compound  symmetry  case  functional  remark  result  expt.
(001)-oriented magnesium oxide surface  -  6.2 Å film  GGA-PBEsol  -  electron affinity 1.44 eV  MgO (Fm-3m): electron affinity = 1 eV
gallium(II) sulfide  P6$_{3}$mc, no. 186  isolated sheet, 1 layer  HSE06@PBE  -  calculated smallest direct gap 3.660 eV  bulk GaS (P63/mmc): smallest direct gap = 2.83 eV (single crystal, 298 K, E0 reflection peak at zone centre, possibly excitonic, same for both polarizations)
(100)-oriented LaCu$_{2}$Sn$_{2}$ surface  P4/nmm, no. 129  6.7 Å film  PBE+D3(BJ)  -  calculated band gap 0.00 eV  -
(111)-oriented cuprite cuprous oxide surface  -  10.0 Å film  HSE06  -  electron affinity 3.88 eV  Cu2O (cuprite, Pn-3m): electron affinity = 3.1 eV (300 K, approximate)
CuIn$_{2}$O$_{4}$  I4$_{1}$/amd, no. 141  neutral vacant In site (VIn), 28-atom cell, from the pure elements  PET-OMat-S (machine-learned potential)  -  formation energy 5.76 eV  -
lonsdaleite (carbon)  -  (10$\bar{1}$1) surface, 8.7 Å film, hydrogen-capped  HSE06@PBE  -  calculated smallest direct gap 3.152 eV  bulk C (Fd-3m): smallest direct gap = 7.3 eV (ultraviolet reflectance with Kramers-Kronig analysis)
TiTaSi$_{4}$  F222, no. 22  neutral antisite Ti on the Ta sublattice (TiTa), 36-atom cell, from the pure elements  GGA-PBEsol  -  formation energy -0.38 eV  -
ScAlNb$_{2}$O$_{8}$  C222, no. 21  -  mBJ  doubtful  hole mass (harmonic mean over directions) 3.468 m_e  -
Ga2AlNP2  Cm  (010) surface, 5.5 Å film  GGA-PBE  -  mean distance to the nearest neighbour 2.056 Å; distance between the film's outermost nuclei 4.280 Å; shortest distance between two atoms 1.810 Å  -
W$_{3}$MoSi$_{8}$  P2/m, no. 10  substitutional Ta impurity at the W site (TaW) (site 1 of 2), 1 in 6  SevenNet-l3i5 (machine-learned potential)  -  substitution energy -0.14 eV  -
Cu2Zn  I4/mmm  (100) surface, 5.3 Å film  GGA-PBE  -  calculated band gap 0.00 eV  -
(010)-oriented AgCuSnSe$_{3}$ surface  Cm, no. 8  8.3 Å film  PET-MAD-S 1.6 (machine-learned potential)  -  surface energy 0.32 J/m²  -
chalcopyrite AgGaS2  I-42d  (110) surface, 6.0 Å film  GGA-PBEsol  -  surface energy 0.44 J/m²  -
NbWS$_{2}$Se$_{2}$  Cm, no. 8  isolated sheet, 1 layer  LDA  doubtful: it includes the strain energy of another functional's geometry  formation energy -0.88 eV per atom  -
Sc$_{2}$F$_{3}$Br$_{3}$  -  isolated sheet  GGA-PBE  -  lattice constant a 6.228 Å; height between the outermost atoms 2.629 Å  -
lithium fluoride  -  -  r²SCAN+D4  -  volume 7.9 Å³ per atom  volume = 8.17 Å³/atom (diffraction)
GaAlN2  Cm  (010) surface, 7.9 Å film  revPBE+D3  doubtful: it includes the strain energy of another functional's geometry  surface energy 2.41 J/m²  -
AlGa5Se6  -  sheet  GGA-PBE  doubtful  electron affinity 3.85 eV  -
(010)-oriented GaAlAs$_{2}$ surface  Cm, no. 8  4.0 Å film  GGA-PBEsol  -  electron affinity 3.79 eV  -
HfSSe  P2$_{1}$/m, no. 11  isolated sheet, 2 layers  PBE+D3(BJ)  -  cleavage energy 0.41 J/m²  -
Mg$_{2}$TiGeO$_{6}$  R3, no. 146  -  rigid-ion Morse (force field)  -  volume 10.2 Å³ per atom  -
Ba2ZrSnO6  Fm-3m  Sb substituting for Sn, 1 in 4  LDA  -  calculated widest gap near the Fermi level 2.082 eV; calculated gap between filled and empty levels 0.000 eV  undoped BaZr0.5Sn0.5O3 (alloy, Pm-3m): band gap = 4.2 eV (UV-vis diffuse reflectance at room temperature)
(111)-oriented cesium hafnium chloride surface  Fm$\bar{3}$m, no. 225  5.9 Å film  GGA-PBE  doubtful: it includes the strain energy of another functional's geometry  surface energy 0.04 J/m²  -
B1 magnesium sulfide  -  -  PW91  doubtful: it includes the strain energy of another functional's geometry  formation energy -1.49 eV per atom  formation enthalpy = -346 kJ/mol (298.15 K)